First-principles data

* Li2 O4 Rh1 Y1 (P2/m), lattice fixed to that of Li2ScRhO4: DFT (PBEsol) (remark: without LO-TO splitting) highest-frequency Γ mode without LO–TO splitting 588 cm-1
* Hf1 Lu2 O5 (C2/c): WC (remark: doubtful) electron effective mass 0.44 m₀
* Sc2 Se1 Si1 (R-3m): r2SCAN-L cell volume per atom 20.5 Å^3/atom
* 2H-YCuO2 (P6_3/mmc): hybrid DFT (HSE06) (remark: doubtful: two programs disagree under PBEsol) extinction coefficient κ (λ = 193 nm) 0.614
* Al5 As2 Sb3 (I-4m2): PET-OMAD-S+D3(BJ) (machine-learned potential) (remark: without LO-TO splitting) highest-frequency Γ mode without LO–TO splitting 361 cm-1
* InAl2As3 (I-4m2), on the lattice of InAl2P3: DFT (r2SCAN) wavenumber of the lowest-lying optical phonon at the Brillouin zone centre (negative if imaginary) 53.61 cm-1
* MnAl2 (P4/mmm): DFT (PBEsol) average DOS within approximately ±0.4 eV of the Fermi level 0.644 states/eV per atom, degree of spin polarisation around EF 1.66 %, largest normal-mode wavenumber at the simulation cell's Brillouin-zone center 425.9 cm-1, highest spin magnetic moment among all atomic sites 1.347 μB
* AuCu2Sn (Amm2): SOGGA formation energy from the elements -0.05 eV/atom
* Ge7 Si1 (R3m): DFT (PBEsol) cell volume per atom 22.4 Å^3/atom
* C1 Hf2 (P-31m): hybrid DFT (HSE06) cell volume per atom 16.2 Å^3/atom
* Ba1 La2 Mn1 (R3m): DFT (LDA) (remark: doubtful: it relaxed to a cell whose proportions differ from the given one's by over 8%) total magnetic moment per atom 0.00 μB per atom
* ScAsO4 (P2/c): DFT (r2SCAN) (remark: without LO-TO splitting) highest-frequency Γ mode without LO–TO splitting 809 cm-1
* HBr phase III, 1 GPa: DD-r2SCANH computed smallest direct gap 7.735 eV
* BaYAgS2Te (Cmcm): DFT (r2SCAN) density 5.064 g/cm3, mean NN distance 2.730 Å, lattice constant a 4.180 Å, lattice parameter b 14.80 Å, unit-cell edge length c 11.15 Å, average bond length from Te to its 6 closest atoms 3.114 Å
* tetradymite-type Bi2Se2Te, (0001) biaxial strain, ε = +0.75%: SCAN+rVV10 cell volume per atom 30.7 Å^3/atom [measured: unstrained Bi2Se2Te (R-3m): volume 29.43 Å³/atom (diffraction)]
* Cs3 H4 K1 O4 (P1): DFT (PBEsol) (remark: doubtful: it relaxed to a cell whose proportions differ from the given one's by over 8%) formation energy from the elements -1.35 eV/atom
* α-CdP2, uniaxially strained by -1.5% along [010], zero transverse strain: r2SCAN50 computed band gap Eg 4.24 eV [measured: unstrained CdP2 (P43212): band gap 2.02 eV (single crystal, 293 K)]
* hexagonal HfB2: DFT (r2SCAN) average DOS within approximately ±0.4 eV of the Fermi level 0.093 states/eV per atom, Drude plasma energy ħω_p averaged over directions 4.828 eV, unscreened plasma energy in the basal plane 4.907 eV, ωp ∥ c 4.668 eV, (ρλ)_avg over directions 21.73 10⁻¹⁶ Ω m², basal-plane ρλ 21.07 10⁻¹⁶ Ω m²
* Ca3 S2 Sr1 Te2 (Cmmm), (001) biaxial strain, ε = +1.5%: DFT (r2SCAN) wavenumber of the lowest-lying optical phonon at the Brillouin zone centre (negative if imaginary) -61.40 cm-1, average high-frequency dielectric constant 5.121, direction-averaged n(0) 2.263
* Be2Mg2STe3 (P-4m2): MS0 (remark: doubtful) directionally averaged hole effective mass (harmonic mean) 0.594 m₀
* Al5 N6 Sc1 (P-4m2): r2SCAN50 computed smallest direct gap 6.875 eV
* Na1 P1 Sr1 (P-62m): PET-OMAD-S (machine-learned potential) c44 31.67 GPa, Hill-averaged Poisson ratio 0.202, speed of sound (longitudinal, polycrystalline) 4.896 km s⁻¹, transverse sound velocity vt of the polycrystalline aggregate 2.992 km s⁻¹, θD^el 337.6 K
* B2 In1 N4 Sc1 (I-42m), lattice fixed to that of InGaB2N4: DFT (PBEsol) wavenumber of the lowest-lying optical phonon at the Brillouin zone centre (negative if imaginary) 225.9 cm-1, average high-frequency dielectric constant 7.407, direction-averaged n(0) 2.722, linear birefringence (e-ray index minus o-ray index) 0.284
* Al1 Pd3 (I4/mcm): EAM (force field) (remark: doubtful) GH 43.31 GPa, aggregate Young's modulus Y (VRH) 118.7 GPa, c11 188.7 GPa, c12 135.0 GPa, c44 59.72 GPa, Hill-averaged Poisson ratio 0.371